formula, space group, case, measured, method, result
rhombohedral NbSiC₂, "R3m, rhombohedral", "N substitutional on C (next to 3 Nb and 1 Si), 1/14 substitution", -, GGA-PBE, lattice parameter a 3.198 angstrom; lattice constant c 16.69 angstrom; mean distance between the dopant and its 4 nearest neighbours 2.004 angstrom; volumetric strain based on volume per atom -0.619 %
tetragonal NiCuSrAs₂, "I4̄m2, tetragonal", "Bi substitutional on As, 1/10 substitution", -, GGA-PBEsol, lattice parameter a 4.173 angstrom; lattice constant c 10.44 angstrom; mean distance between the dopant and its 4 nearest neighbours 2.672 angstrom; volumetric strain based on volume per atom 3.576 %
WMoTe4, -, sheet, -, GGA-PBE, lattice parameter a 3.487 angstrom; unit-cell edge length b 6.339 angstrom; thickness between the outermost atoms 4.165 angstrom
rhombohedral Bi₂NiPtY₂, "R3m, rhombohedral", "Au substitutional on Ni, 1/4 substitution", -, GGA-PBE, lattice parameter a 4.728 angstrom; lattice constant c 23.16 angstrom; mean distance between the dopant and its 8 nearest neighbours 2.962 angstrom; volumetric strain based on volume per atom 2.626 %
tetragonal AgAuLa₂Sb₄, "P4̄m2, tetragonal", "In substitutional on Ag, 1/4 substitution", -, GGA-PBEsol, lattice parameter a 4.413 angstrom; lattice constant c 10.49 angstrom; mean distance between the dopant and its 12 nearest neighbours 3.191 angstrom; volumetric strain based on volume per atom 0.515 %
tetragonal In₂Ni, "I4/mcm, tetragonal", -, -, GGA-PBE, lattice parameter a 6.450 angstrom; lattice constant c 5.528 angstrom; crystal density 8.329 g/cm^3; mean nearest-neighbor separation 2.752 angstrom; shortest interatomic distance 2.752 angstrom
HfSnS2Te2, P3m1, "Ga substituting for Sn, under -0.5% of biaxial strain in the (0001) plane, 1 in 4", -, PBE+D3(BJ), lattice parameter a 3.774 angstrom; lattice constant c 12.70 angstrom; mean distance between the dopant and its 6 nearest neighbours 2.677 angstrom; volumetric strain based on volume per atom -0.074 %
Ge7C, P-3m1, -, -, GGA-PBEsol, lattice parameter a 3.829 angstrom; lattice constant c 25.37 angstrom
hexagonal TlMo₃Se₃, "P6₃/m, hexagonal", -, "a = 8.918, c = 4.482 Å (Tl2Mo6Se6 type, single crystal, X-ray diffraction)", GGA-PBEsol, lattice parameter a 8.877 angstrom; lattice constant c 4.471 angstrom
trigonal PtSeTe, "P3̄m1, trigonal", -, -, GGA-PBE, lattice parameter a 3.950 angstrom
δ-MoN, "P6₃mc, hexagonal", "In substitutional on Mo (site 1 of 2), 1/16 substitution", -, LDA, lattice parameter a 5.694 angstrom; lattice constant c 5.618 angstrom; mean distance between the dopant and its 6 nearest neighbours 2.277 angstrom; volumetric strain based on volume per atom 1.671 %
rhombohedral MoSiC₂, "R3m, rhombohedral", -, -, GGA-PBE, lattice parameter a 3.113 angstrom; lattice constant c 16.77 angstrom; crystal density 5.239 g/cm^3; mean nearest-neighbor separation 1.937 angstrom; shortest interatomic distance 1.879 angstrom
triclinic SbAsP₂, "P1, triclinic", -, -, PBE+D3(BJ), lattice parameter a 3.732 angstrom; unit-cell edge length b 4.186 angstrom; lattice constant c 5.766 angstrom; crystal density 5.034 g/cm^3; mean nearest-neighbor separation 2.425 angstrom; average interlayer spacing 5.460 angstrom
rhombohedral Ti₂CN, "R3̄m, rhombohedral", "S substitutional on N, 1/7 substitution", -, GGA-PBEsol, lattice parameter a 3.040 angstrom; lattice constant c 14.95 angstrom; mean distance between the dopant and its 6 nearest neighbours 2.310 angstrom; volumetric strain based on volume per atom 3.873 %
Ti, -, "(0001)-cut slab, ~9 Å thick", -, GGA-PBE, lattice parameter a 2.934 angstrom; mean nearest-neighbor separation 2.738 angstrom; thickness between the outermost atoms 6.747 angstrom
orthorhombic Pd₅PtSi₃, "Amm2, orthorhombic", -, -, r²SCAN, lattice parameter a 3.559 angstrom; unit-cell edge length b 11.09 angstrom; lattice constant c 6.487 angstrom; crystal density 10.53 g/cm^3; mean nearest-neighbor separation 2.450 angstrom; shortest interatomic distance 2.384 angstrom
Ba-122 (Fe₂BaAs₂), -, -, "a = 3.962, c = 13.017 Å (tetragonal ThCr2Si2-type, powder, 297 K, X-ray diffraction)", GGA-PBEsol, lattice parameter a 3.901 angstrom; lattice constant c 12.35 angstrom; crystal density 7.047 g/cm^3; mean nearest-neighbor separation 2.499 angstrom; shortest interatomic distance 2.288 angstrom
cubic CdKF₃, "Pm3̄m, cubic", -, -, r²SCAN, lattice parameter a 4.399 angstrom; crystal density 4.068 g/cm^3; mean nearest-neighbor separation 2.382 angstrom; average distance from Cd to its 6 nearest neighbors 2.199 angstrom
tetragonal Zn₂Mg₃S₅, "I4/mmm, tetragonal", "Ag substitutional on Mg (site 2 of 2), Ag doping level: 6.67%", -, r²SCAN, lattice parameter a 3.641 angstrom; lattice constant c 25.95 angstrom; mean distance between the dopant and its 6 nearest neighbours 2.650 angstrom; volumetric strain based on volume per atom 0.831 %
monoclinic V₂Mn₂O₇, "C2/m, monoclinic", "Zr substitutional on vanadium, 1/6 substitution", -, GGA-PBEsol, lattice parameter a 6.313 angstrom; unit-cell edge length b 8.599 angstrom; lattice constant c 5.089 angstrom; mean distance between the dopant and its 4 nearest neighbours 1.970 angstrom; volumetric strain based on volume per atom 2.284 %
gamma-HAlO₂, "Cmc2₁, orthorhombic", -, "a = 2.876, b = 12.24, c = 3.709 Å (diffraction, on the paper's own axes)", rev-vdW-DF2, lattice parameter a 2.882 angstrom; unit-cell edge length b 12.01 angstrom; lattice constant c 3.722 angstrom
tetragonal Ga₃In₂PAs₄, "I4̄m2, tetragonal", -, -, GGA-PBEsol, lattice parameter a 4.093 angstrom; lattice constant c 29.00 angstrom
hexagonal MoNbS₄, "P6̄m2, hexagonal", "Bi substitutional on S (next to 3 Mo), Bi doping level: 6.25%", -, PBE+D3(BJ), lattice parameter a 3.236 angstrom; lattice constant c 12.09 angstrom; mean distance between the dopant and its 3 nearest neighbours 2.937 angstrom; volumetric strain based on volume per atom 2.010 %
NbC, I4/mmm, under -0.8% of biaxial strain in the (001) plane, -, GGA-PBEsol, lattice parameter a 3.116 angstrom; lattice constant c 4.462 angstrom
Ba2ZrSnO6, P4/mmm, "In substituting for Zr, 1 in 4", -, GGA-PBE, lattice parameter a 4.231 angstrom; lattice constant c 8.416 angstrom; mean distance between the dopant and its 6 nearest neighbours 2.177 angstrom; volumetric strain based on volume per atom 0.796 %
tetragonal NbTaHfC₃, "I4mm, tetragonal", -, -, GGA-PBE, lattice parameter a 3.206 angstrom; lattice constant c 13.58 angstrom
orthorhombic Ti₂SiGe, "Pmmm, orthorhombic", "In substitutional on Si, 1/8 substitution", -, GGA-PBEsol, lattice parameter a 3.661 angstrom; unit-cell edge length b 3.792 angstrom; lattice constant c 4.354 angstrom; mean distance between the dopant and its 12 nearest neighbours 2.850 angstrom; volumetric strain based on volume per atom 1.770 %
CaCd2As2, P-3m1, -, "a = 4.391, c = 7.184 Å (CaAl2Si2 type, X-ray diffraction), density = 5.74 g/cm³ (CaAl2Si2 type, X-ray density, X-ray diffraction)", GGA-PBE, lattice parameter a 4.452 angstrom; lattice constant c 7.228 angstrom; crystal density 5.552 g/cm^3; mean nearest-neighbor separation 2.807 angstrom; shortest interatomic distance 2.739 angstrom
rhombohedral SnPbSSe, "R3m, rhombohedral", -, -, GGA-PBEsol, lattice parameter a 4.189 angstrom; lattice constant c 20.52 angstrom; crystal density 6.983 g/cm^3; mean nearest-neighbor separation 2.925 angstrom; shortest interatomic distance 2.887 angstrom
rhombohedral Ge₂BiSbTe₅, "R3m, rhombohedral", -, -, rev-vdW-DF2, lattice parameter a 4.263 angstrom; lattice constant c 53.65 angstrom
tetragonal AgLiCl₂, "I4₁/amd, tetragonal", "K substitutional on Ag, 1/8 substitution", -, LDA, lattice parameter a 5.276 angstrom; lattice constant c 10.47 angstrom; mean distance between the dopant and its 6 nearest neighbours 2.804 angstrom; volumetric strain based on volume per atom 2.662 %
GeSi9, I-4m2, "Ga substituting for Si (site 4 of 5), 11.1% Ga", -, GGA-PBEsol, lattice parameter a 3.842 angstrom; lattice constant c 27.91 angstrom; mean distance between the dopant and its 4 nearest neighbours 2.434 angstrom; volumetric strain based on volume per atom 1.496 %